| Compound | Space group | Case | Functional | Remark | Result | observed |
|---|---|---|---|---|---|---|
| monoclinic Ta2Nb3WC4 | #6 | - | DFT (r2SCAN) | - | volume per atom 12.6 Å^3/atom | - |
| trigonal Mg2SiO4 (magnesium orthosilicate) | #164 | +1.5% isotropic strain within the (0001) plane | DFT (r2SCAN) | - | a 6.014 Å; unit-cell parameter c 4.748 Å; crystallographic density D_x 3.142 g/cc; mean nearest-neighbour (NN) spacing 1.774 Å; shortest center-to-vertex distance in the Si coordination polyhedron 1.617 Å; maximum distance from Si to its first-shell neighbors 1.659 Å | unstrained Mg2SiO4 (forsterite, Pnma): density 3.2 g/cm³ (specific gravity) |
| GeSiS4 | I-4 | - | DFT-PBEsol | - | signed birefringence (n_ε − n_ω) 0.051 | - |
| MgB2GeO6 | R-3 | +4.5% biaxial strain in the (11-20) plane | DFT (r2SCAN) | - | volume per atom 9.3 Å^3/atom | - |
| triclinic CuHg2GaTeS3 | #1 | - | DFT-PBEsol | - | transverse elastic wave velocity in the polycrystal 1.812 km/s; Debye temperature from elastic constants 211.6 K | - |
| hexagonal BaNiO3 (barium nickelate) | #186 | - | DFT-PBEsol | without LO-TO splitting | top zone-centre optical mode 641 cm⁻¹ | - |
| LaCuAl2Ga | I4mm | -3% biaxial strain in the (001) plane | DFT (r2SCAN) | - | volume per atom 18.7 Å^3/atom | - |
| tetragonal LaBiO2I2 | #99 | - | r2SCAN+D3(BJ) | - | crystallographic density D_x 6.873 g/cc; mean nearest-neighbour (NN) spacing 2.716 Å; a 4.077 Å; unit-cell parameter c 9.208 Å; mean La-site bond distance (CN = 4) 2.380 Å | - |
| tetragonal InGeS | #129 | cell parameters taken from YGeS | DFT (r2SCAN) | - | N(E) within ~0.2 eV of E_F 0.339 states/eV per atom | - |
| LiTlO | R-3m | - | rev-vdW-DF2 | - | elastic modulus C33 45.84 GPa; elastic modulus C44 12.87 GPa; Poisson's ratio from the Hill-averaged bulk and shear moduli 0.265 | - |
| tetragonal LuAsTe | #129 | - | MACE-MPA-0 (machine-learned potential) | - | lowest Γ-point phonon frequency excluding acoustic modes (imaginary reported as negative) -111.4 cm⁻¹ | - |
| SbO2At | Cmcm | - | r2SCAN+D3(BJ) | - | maximum distance from Sb to its first-shell neighbors 2.109 Å | - |
| Cd3Zn2SeTe4 | I-4m2 | - | DFT-PBEsol | - | lowest Γ-point phonon frequency excluding acoustic modes (imaginary reported as negative) 28.94 cm⁻¹ | - |
| zinc-blende ZnSe | #216 | - | r2SCAN+D3(BJ) | - | volume per atom 22.2 Å^3/atom | volume 22.55 Å³/atom (diffraction) |
| Rh2PtCuAl4 | C222 | - | DFT-PBEsol | - | Debye temperature from elastic constants 441.4 K | - |
| Zr3SSe5 | P3m1 | -1% biaxial strain in the (0001) plane | r2SCAN+D3(BJ) | - | a 3.731 Å; unit-cell parameter c 18.43 Å; crystallographic density D_x 5.236 g/cc; mean nearest-neighbour (NN) spacing 2.653 Å; shortest center-to-vertex distance in the Zr coordination polyhedron 2.561 Å; maximum distance from Zr to its first-shell neighbors 2.692 Å | - |